Simulation summary

Crystal  Space group  System  Method  Result  measured
Mo4RhPt2Ni  Amm2  -  r²SCAN  lattice parameter a 4.451 Å; length of lattice vector b 5.492 Å; unit-cell edge length c 9.543 Å; theoretical density 13.32 g cm⁻³; mean nearest-neighbor separation 2.712 Å  -
Ni2Se3  R-3  -  r²SCAN  lattice parameter a 6.200 Å; unit-cell edge length c 15.63 Å; theoretical density 6.785 g cm⁻³; mean nearest-neighbor separation 2.406 Å; d_min(Se–first shell) 2.399 Å; distance from selenium to the furthest atom in its first coordination sphere 2.459 Å  -
Ca2CoNi3  C2/m  +2.4% uniaxial strain along [010]  GGA-PBEsol  lattice parameter a 8.500 Å; length of lattice vector b 5.156 Å; unit-cell edge length c 4.921 Å; theoretical density 5.881 g cm⁻³; mean nearest-neighbor separation 2.605 Å; d_min(Co–first shell) 2.460 Å  -
Ni5AlSe2  I4/mmm  +0.75% biaxial strain in the (001) plane  r²SCAN+D3(BJ)  lattice parameter a 3.564 Å; unit-cell edge length c 17.98 Å; theoretical density 6.954 g cm⁻³; mean nearest-neighbor separation 2.349 Å; d_min(Al–first shell) 2.488 Å; distance from aluminum to the furthest atom in its first coordination sphere 2.520 Å  -
Pb4Sn3Te7  R3m  -2.4% biaxial strain in the (0001) plane  r²SCAN  lattice parameter a 4.456 Å; unit-cell edge length c 80.42 Å; theoretical density 7.485 g cm⁻³; mean nearest-neighbor separation 3.194 Å; d_min(Pb–first shell) 3.229 Å; distance from lead to the furthest atom in its first coordination sphere 3.247 Å  -
C3H9ClSi  P2_1/m  +2% biaxial strain in the (100) plane  HSE06+D3  lattice parameter a 6.208 Å; length of lattice vector b 7.773 Å; unit-cell edge length c 6.691 Å; theoretical density 1.118 g cm⁻³; mean nearest-neighbor separation 1.218 Å; d_min(Cl–first shell) 2.100 Å  C3H9ClSi (P21/m): a = 6.292, b = 7.735, c = 6.745 Å (single crystal, 157 K, single-crystal X-ray diffraction, on the paper's own axes)
Hf2Zr2Pt3Au  Fmm2  -  r²SCAN  lattice parameter a 7.034 Å; length of lattice vector b 7.047 Å; unit-cell edge length c 12.29 Å; theoretical density 14.41 g cm⁻³; mean nearest-neighbor separation 2.755 Å  -
Mg2CuAlSe4  I-42m  -  r²SCAN  lattice parameter a 5.763 Å; unit-cell edge length c 11.48 Å; theoretical density 3.962 g cm⁻³; mean nearest-neighbor separation 2.448 Å  -
Ir3CuAl3  R3m  -  r²SCAN  lattice parameter a 2.778 Å; unit-cell edge length c 44.31 Å; theoretical density 12.13 g cm⁻³; mean nearest-neighbor separation 2.591 Å; d_min(Al–first shell) 2.554 Å; distance from aluminum to the furthest atom in its first coordination sphere 2.782 Å  -
Ag2HgSiS2Se2  C2  -  r²SCAN  lattice parameter a 12.98 Å; length of lattice vector b 5.691 Å; unit-cell edge length c 5.731 Å; theoretical density 5.792 g cm⁻³; mean nearest-neighbor separation 2.329 Å; β (conventional cell) 115.5 °  -
Sn4SSe2Te  P2/m  at 1.5 GPa  r²SCAN  lattice parameter a 7.338 Å; length of lattice vector b 4.251 Å; unit-cell edge length c 7.359 Å; theoretical density 6.083 g cm⁻³; mean nearest-neighbor separation 2.968 Å; average Sn-site bond length (6 nearest neighbors) 3.003 Å  -
CS2 (carbon bisulfide)  P4_2/mnm  at 0.5 GPa  r²SCAN+D3(BJ)  lattice parameter a 5.116 Å; unit-cell edge length c 5.737 Å; theoretical density 1.684 g cm⁻³; mean nearest-neighbor separation 1.550 Å  CS2 (phase not stated) at ambient pressure: density 1.5539 g/cm³ (157.5 K)
Ba2CoAuN  P4/mmm  -  r²SCAN  lattice parameter a 5.747 Å; unit-cell edge length c 3.537 Å; theoretical density 7.741 g cm⁻³; mean nearest-neighbor separation 2.532 Å; d_min(N–first shell) 1.769 Å; distance from nitrogen to the furthest atom in its first coordination sphere 1.769 Å  -
In3Al3As4P2  Cm  at 1 GPa  r²SCAN  lattice parameter a 15.20 Å; length of lattice vector b 4.084 Å; unit-cell edge length c 9.763 Å; theoretical density 4.486 g cm⁻³; mean nearest-neighbor separation 2.449 Å; d_min(In–first shell) 2.527 Å  -
Gd2B3C2  Cmmm  +0.75% uniaxial strain along [001]  GGA-PBEsol  lattice parameter a 3.373 Å; length of lattice vector b 13.64 Å; unit-cell edge length c 3.693 Å; theoretical density 7.250 g cm⁻³; mean nearest-neighbor separation 1.778 Å; d_min(C–first shell) 1.440 Å  -
ilmenite-type nickel titanium trioxide  -  -  HSE06  lattice parameter a 5.025 Å; unit-cell edge length c 13.80 Å; theoretical density 5.103 g cm⁻³; mean nearest-neighbor separation 1.897 Å  a = 5.031, c = 13.788 Å (ilmenite, 298 K), density 5.08 g/cm³